compound & symmetry & system & theory & remark & result & measured \\
\hline
Cr$_3$Pt$_{12}$Al & P4/mmm, #123 & - & r2SCAN & - & density 17.73 g/cm³; energy relative to the most stable decomposition products 6 meV/atom; cohesion energy 5.57 eV/atom; DOS at E$_F$ 1.24 per eV per atom & - \\
Fe$_3$Ni$_2$N & P4$_1$32, #213 & - & r²SCAN+rVV10 & - & formation energy from the elements -0.1 eV/atom & - \\
Ag$_2$BeSiSe$_4$ & I$\bar{4}$, #82 & - & r²SCAN+rVV10 & - & G-modulus 16 GPa; E-modulus 44 GPa & - \\
Ag2HgGeTe3S & Cm & - & HSEsol & - & formation energy from the elements -0.2 eV/atom & - \\
LiAu$_6$Zn$_2$ & P4$_2$/mnm, #136 & - & r2SCAN & - & density 15.22 g/cm³; energy relative to the most stable decomposition products 9 meV/atom; cohesion energy 3.05 eV/atom; DOS at E$_F$ 0.25 per eV per atom & - \\
BaSe$_2$S & P$\bar{4}$2$_1$m, #113 & - & r2SCAN & - & net spin moment 0.0 μ_B/atom & - \\
Hf$_2$PSe$_2$ & R$\bar{3}$m, #166 & - & optB86b-vdW & - & computed energy band gap 0.0 eV & - \\
SrCa$_2$P$_2$ (0001) surface & P$\bar{3}$m1, #164 & - & r2SCAN & - & ionization potential (IP) 3.1 eV & - \\
VO(AsO$_4$) & P4/n, #85 & - & r²SCAN+U & - & V/N 12 A^3/atom & VO(AsO4) (P21/c): volume = 11.92 Å³/atom (298 K, diffraction) \\
Ca5Al2Sb6 & Pbam & - & r²SCAN+rVV10 & - & K$_0$ 45 GPa & bulk modulus = 39.4 GPa (polycrystal, 300 K, ultrasonic sound velocities) \\
Hf$_3$GeN & Cmcm, #63 & - & r2SCAN & - & G-modulus 102 GPa; E-modulus 259 GPa & - \\
CsAu3Si2 & Pmmn & (011) surface & r2SCAN & - & E$_{surf}$ 0.5 J m-2 & - \\
NiOsSb$_4$ & P2/m, #10 & - & r2SCAN & - & G-modulus 66 GPa; E-modulus 165 GPa & - \\
Rb$_2$BaNb$_2$O$_7$ & C2/m, #12 & - & r2SCAN & - & V/N 16 A^3/atom & - \\
Hf$_3$Ge$_2$ (211) surface & P4/mbm, #127 & - & r2SCAN & on (211), O next to Hf, H to Ge and Hf & ΔE‡_diss(H$_2$O*, r²SCAN) 0.22 eV; r2SCAN transition-state energy for H$_2$O dissociation -1.169 eV & - \\
parkerite-type Rh$_3$Bi$_2$Se$_2$ & - & - & r2SCAN & - & formation energy from the elements -0.4 eV/atom & - \\